rhombohedral Al2Bi2O7Sr (space group R32, No. 155), germanium substitutional on aluminum, 1 in 8; DFT-r2SCAN; theoretical largest spacing between adjacent energy levels near the Fermi level: 3.459 eV; theoretical energy gap between occupied and unoccupied states: 0.000 eV
tetragonal BCoNSc(100) surface (space group P4/nmm, No. 129), 4.9 Å film; DFT-PBEsol; work function: 4.12 eV
tetragonal Ge11Si (space group P-4m2, No. 115); HSEsol; theoretical largest spacing between adjacent energy levels near the Fermi level: 0.740 eV; theoretical energy gap between occupied and unoccupied states: 0.740 eV
Ga3AlN2P2 (space group R3m), (11-20) surface, 3.5 Å film; DFT-PBEsol; conduction band minimum below the vacuum level: 3.41 eV
orthorhombic Br4CdNa2 (space group Cmmm, No. 65), neutral sodium on the cadmium site, 28-atom cell; DSH; theoretical energy gap between occupied and unoccupied states: 0.000 eV; total spin magnetic moment of the cell: 1 Bohr magnetons; largest single-site spin moment (m_max): 0.193 Bohr magnetons
trigonal Hg3S2Se(11-20) surface (space group P3m1, No. 156), 6.3 Å film; WC; conduction band minimum below the vacuum level: 4.14 eV
rhombohedral C5TiZr4 (space group R-3m, No. 166), neutral titanium on the zirconium site (site 1 of 2), 30-atom cell; r2SCAN+SOC; density of states within about 0.4 eV of the Fermi energy: 0.145 states/eV per atom
tetragonal Ca2N2Zn (space group I4/mmm, No. 139); DFT-PBEsol; a: 3.550 Å; lattice constant c: 12.46 Å; vs measured: a = 3.583, c = 12.658 Å (powder X-ray diffraction)
tetragonal Cs3O4Re (space group I-42m, No. 121), barium substitutional on cesium (site 1 of 2), 1 in 12; rSCAN; total spin magnetic moment of the cell: 1 Bohr magnetons; largest single-site spin moment (m_max): 0.367 Bohr magnetons
hexagonal ReSiTa(10-10) surface (space group P-62m, No. 189), 5.9 Å film; r2SCAN+SOC; density of states within about 0.2 eV of the Fermi energy: 0.718 states/eV per atom
rhombohedral Cu2NiRu (space group R3m, No. 160); DFT-PBEsol (remark: without LO-TO splitting); highest phonon wavenumber at q = 0 (without LO–TO splitting): 284 cm⁻¹
tetragonal SbScSr (space group P4/nmm, No. 129); DFT-HSE06; density of states within about 0.4 eV of the Fermi energy: 0.600 states/eV per atom
orthorhombic CuRh3Zn2 (space group Cmmm, No. 65); DFT-PBEsol; formation enthalpy: -0.18 eV/atom
NiAuSn4 (space group P21/c), (001) surface, 9.9 Å film; DFT-HSE06; density of states within about 0.2 eV of the Fermi energy: 0.412 states/eV per atom
orthorhombic Cs2LiSb (space group Cmcm, No. 63); rMGGAC; threshold energy for strong absorption (10 per micrometer): 2.331 eV; reflectance at 589 nm: 24.80 %; index of refraction n for 589 nm light: 2.982; extinction coefficient k at 589 nm: 0.072; index of refraction n for 193 nm light: 1.065; extinction coefficient k at 193 nm: 0.949
CoNi5S8 (space group I-4m2), neutral S vacancy (next to 4 Ni), 28-atom cell, from the pure elements; r2SCAN+rVV10; defect formation enthalpy ΔH_f: 1.93 eV
hexagonal gallium monotelluride (space group P63/mmc, No. 194), silver substitutional on tellurium, 1 in 16; DFT (LDA); theoretical energy gap between occupied and unoccupied states: 0.000 eV
Hf3ZrSb2As2 (space group P3m1); DFT-r2SCAN; density of states within about 0.4 eV of the Fermi energy: 0.285 states/eV per atom
rhombohedral Br3LiSn (space group R3c, No. 161); DFT-PBEsol; theoretical min. direct gap: 2.824 eV
monoclinic AgInSeTe(010) surface (space group Cc, No. 9), 13.3 Å film; LAK; ionization potential: 5.52 eV
tetragonal CrGaNi14 (space group P4/mmm, No. 123), neutral vacant nickel site (site 1 of 5), 32-atom cell; DFT-r2SCAN; mean outward displacement of first-shell atoms from the defect site: -0.027 Å; maximum host-atom displacement Δr_max: 0.034 Å
monoclinic BeCd3SeTe3 (space group Cm, No. 8); DFT-PBEsol; volume per atom: 29.3 A^3/atom
A15 triniobium germanide; DFT-r2SCAN; density of states within about 0.4 eV of the Fermi energy: 1.048 states/eV per atom
orthorhombic HfIrMn3Ti3 (space group Pmmm, No. 47); HISS (remark: doubtful); volume per atom: 14.3 A^3/atom